First-principles data

Crystal; Symmetry; Case; experimental value; Method; Result
orthorhombic Na2H(BH4); Pmc2_1, No. 26; -; -; r2SCAN; "density 1.11 g/cm³; energy above competing phases 30 meV/atom; cohesive energy 2.83 eV/atom"
monoclinic vanadium(II) oxide (VO); C2/m, No. 12; transition: Néel; -; r2SCAN+U linear response, Monte Carlo; Néel temperature by linear response 802 K
V4AlC3 MAX phase; P6_3/mmc, No. 194; -; -; r2SCAN; energy of formation -0.61 eV/atom
trigonal Li2MnTeO6; P-31c, No. 163; -; -; r2SCAN+U, quasi-harmonic to first order; "mean linear thermal expansion at 300 K by r2SCAN+U 12.0 10⁻⁶/K; mean linear thermal expansion from 300 to 1000 K by r2SCAN+U 14.3 10⁻⁶/K; mean Grüneisen parameter at 300 K by r2SCAN+U 0.92"
tetragonal LiMn2F6; P4_2nm, No. 102; -; -; r2SCAN; computed band gap 0.50 eV
Gd2Mg3Tl3; Cmmm; -; -; LDA; "largest atomic moment 7.05 μB; magnetisation 0.00 T; size of the spin polarisation at Fermi level 0.0 %; lead of parallel spins over the best other order -11 meV per magnetic atom"
rhombohedral Ca2Pd6Zn11; R-3m, No. 166; -; -; r2SCAN; "density 7.88 g/cm³; cohesive energy 2.83 eV/atom; states at Fermi level 0.33 per eV per atom"
rhombohedral mercury diiodide (HgI2); R-3m, No. 166; -; -; r2SCAN+D4; net moment 0.00 μB/atom
ScBeSi; P-62m; -; -; r2SCAN; volume 14.7 Å³/atom
ζ-Ta4C3; R-3m; -; -; r2SCAN; computed band gap 0.00 eV
anatase hafnium(IV) oxide; -; -; HfO2 (P21/c): volume = 11.53 Å³/atom (diffraction); PBE; volume 14.3 Å³/atom
monoclinic Cs5Bi3B2S10; P2/m, No. 10; -; -; r2SCAN+rVV10; energy of formation -0.95 eV/atom
CsN3; C2/m; -; CsN3 (I4/mcm): density = 3.5 g/cm³ (approximate); r2SCAN; "density 3.41 g/cm³; energy above competing phases 12 meV/atom; cohesive energy 3.94 eV/atom"
tetragonal AgBS2; I-42d, No. 122; -; -; HSEsol; "computed least direct gap 2.94 eV; density 4.85 g/cm³; energy above competing phases -11 meV/atom"
double perovskite Ca2FeReO6; -; -; saturation moment per atom = 0.22 μB (double perovskite, 4.2 K, at 5 T); r2SCAN+U; net moment 0.30 μB/atom
thortveitite-type scandium pyrosilicate; -; -; -; DD-r2SCANH; excess of the least direct gap over the band gap by DD-r2SCANH 0.20 eV